According to HSE06@PBE, tetragonal yttrium tantalate (space group No. 115) has a calculated band gap of 4.39 eV. As measured, YTaO4 (P2/c) has an optical gap of 5.1 eV (at an unstated temperature, from absorption and luminescence, on a powder).
According to PBE0, Cs2TiCl6 (space group Fm-3m) (at 1.5 GPa) has a calculated band gap of 4.32 eV. In experiments on Cs2TiCl6 (Fm-3m), the optical gap is 2.54 eV (film, optical absorption onset).
At the PBE0@PBE level, monoclinic NaH2PO3Te (space group No. 8) shows a calculated band gap of 4.70 eV.
At the revTPSS level, TlCuO (space group Pmmm) shows a calculated band gap of 0.00 eV.
At the GGA-PBE level, η-AuSn4 (space group Ccce) (on the lattice of CuSn4) shows a calculated band gap of 0.00 eV.
At the HSE03 level, orthorhombic Ti2N2O (space group No. 36) (uniaxially strained by -1% along [100]) shows a calculated band gap of 2.97 eV.
At the HSE06@PBE level, KAlZr2O6 (space group Amm2) shows a calculated band gap of 4.81 eV.
According to HSE06@PBE, rock-salt magnesium sulfide has a calculated band gap of 3.84 eV.
According to GGA-PBEsol, tetragonal strontium lanthanum gallate (space group No. 107) has a calculated band gap of 3.27 eV.
At the HSE06@PBE level, Al2B2N3As (space group Pmm2) shows a calculated band gap of 1.92 eV.
At the HSE level, trigonal Pb2BeS2Se (space group No. 156) shows a calculated band gap of 0.25 eV.
At the HSEsol level, a sheet of HfZrSe4 (-1.2% uniaxial strain in its plane, at right angles to a shortest lattice vector) shows a calculated band gap of 0.86 eV.